r2SCAN gives TaCoNiZn in F-43m, #216 a Curie temperature of 197 K, a mean field temperature of 213 K, a Curie Weiss temperature of 213 K, a magnon bandwidth of 74 meV, a spin wave stiffness of 404 meV Å² and an exchange stiffness of 6.2 pJ/m.
GW (G0W0@r2SCAN) predicts that ThNF in R-3m has a calculated band gap of 3.6 eV. In the lab, it shows a band gap of 3.0 eV (approximate experimental value).